Computed values

RbGeH2 in C2 | N12-SX | calculated Eg^dir 2.812 eV | orientationally averaged effective hole mass (harmonic average) 1.898 m0
Cs3RbCu2P2 in Pm | GGA-PBEsol | E_form -0.3 eV per atom
Ag3Cl2At in Imm2 | HSE (remark: doubtful) | orientationally averaged effective hole mass (harmonic average) 0.737 m0
orthorhombic Sr2ZnPAs in Cmc2_1, no. 36 | PET-OMat-S+D3(BJ) (machine-learned potential) | lowest optical phonon frequency at Γ (imaginary shown as negative) 74.25 cm^-1 | directionally averaged lattice thermal conductivity κL at 300 K 1.747 W/mK | mean phonon thermal conductivity κph at 300 K, excluding phonon-isotope scattering 1.755 W/mK
hexagonal KLuO2 in P6_3/mmc, no. 194 | TASK | average electron effective mass 0.73 m0
rhombohedral NaLaIn2Br6 in R3, no. 146 | evGW@r2SCAN | calculated Eg^dir 6.335 eV
rhombohedral NiCr2SnO6 in R3, no. 146 | rigid-ion Morse (force field) | lowest optical phonon frequency at Γ (imaginary shown as negative) 184.9 cm^-1
orthorhombic CaMgC4 in Cmmm, no. 65 | MGGAC | calculated band-gap energy 2.6 eV
monoclinic ordered Ba0.5Ca0.5N2 in C2, no. 5 | HSE | DOS within ~0.4 eV of EF 0.368 states/eV per atom | highest phonon frequency at q = 0 for the cell used in the calculation 1677 cm^-1
hexagonal BaSiTeO6 in P-6c2, no. 188 | SevenNet-l3i5 (machine-learned potential) (remark: without LO-TO splitting) | highest optical phonon frequency at Γ 772 cm^-1
trigonal Ta2WSnS8 in P3m1, no. 156, on the lattice of Ta2WSnSe8 | rVV10 | lowest optical phonon frequency at Γ (imaginary shown as negative) -85.31 cm^-1
tetragonal barium titanate in P4mm, no. 99, -0.8% biaxial strain in the (110) plane | r²SCAN | lowest optical phonon frequency at Γ (imaginary shown as negative) -122.1 cm^-1 | mean clamped-ion dielectric constant 5.527 | isotropically averaged refractive index n(λ → ∞) 2.351 [expt.: unstrained BaTiO3 (P4mm): electronic permittivity = 5.76 (approximate, square of visible refractive index 2.4); unstrained BaTiO3 (perovskite, P4mm): refractive index = 2.4]
coloradoite (mercury telluride), -4.5% biaxial strain in the (001) plane, other dimensions held | LDA | strain energy per atom 48.67 meV atom⁻¹ | mean in-plane normal stress in the tension-positive convention -5.663 GPa
orthorhombic BaAl2Se4 in Ama2, no. 40 | MACE-MPA-0 (machine-learned potential) (remark: without LO-TO splitting) | highest optical phonon frequency at Γ 367 cm^-1
hexagonal lanthanum lutetium oxide in P-6m2, no. 187 | PBE0 | average volume per atom 20 Å^3/atom
orthorhombic Sc2NiAs in Amm2, no. 38, -3% biaxial strain in the (001) plane, other dimensions held | r²SCAN | lowest optical phonon frequency at Γ (imaginary shown as negative) 143.7 cm^-1
LuLaO2 in R-3m | r²SCAN | a-axis length 3.396 Å | unit cell dimension c 18.08 Å | density ρ 9.543 g/cm3 | average nearest-neighbor distance ⟨dNN⟩ 2.376 Å
tetragonal Zr2MoCu in P4/mmm, no. 123, on the lattice of Zr2MoAu | MACE-MPA-0 (machine-learned potential) | lowest optical phonon frequency at Γ (imaginary shown as negative) 74.00 cm^-1
anhydrite (CaSO4) in Cmcm, +1.6% uniaxial strain along [100] | LDA | average volume per atom 12 Å^3/atom [expt.: unstrained CaSO4 (Cmcm): volume = 12.73 Å³/atom (diffraction)]
AlPSSe3 in P1 | r2SCAN+D3(BJ) | E_form -0.5 eV per atom
orthorhombic RuCoAl in Cmcm, no. 63 | r²SCAN | calculated band-gap energy 0.0 eV
orthorhombic La3Al2 in Immm, no. 71, on the lattice of La3In2 | r²SCAN | average nearest-neighbor distance ⟨dNN⟩ 3.097 Å | ⟨d⟩ from the Al site to its 9 NNs 3.360 Å
rhombohedral In5Ga2AsSb6 in R3m, no. 160 | HSE03 | average volume per atom 33 Å^3/atom
chalcopyrite magnesium silicon arsenide | LDA | E_form -0.3 eV per atom